DFT results

formula, symmetry, system, method, result, lab value
chalcopyrite cadmium silicon arsenide, -, -, PBE0, calculated largest gap near E_F 1.985 eV; calculated energy gap between occupied and unoccupied states 1.985 eV, band gap = 1.55 eV
cobalt iodide (CoI₃), C2/m, "Cl_I defect (site 1 of 2), 1 out of 24", DD-r2SCANH, calculated largest gap near E_F 1.633 eV; calculated energy gap between occupied and unoccupied states 1.633 eV, -
ferroelectric lithium niobate, R3c, "Ga_Nb defect, 1 out of 8", B3PW91, calculated largest gap near E_F 2.651 eV; calculated energy gap between occupied and unoccupied states 1.878 eV; total magnetization of the cell 2 μB; maximum atom-resolved spin moment 0.524 μB, undoped LiNbO3 (R3c): optical gap = 3.8 eV (optical absorption)
Ga3PAsSb, P-4m2, -, hybrid DFT (HSE06), calculated largest gap near E_F 1.028 eV; calculated energy gap between occupied and unoccupied states 1.028 eV, -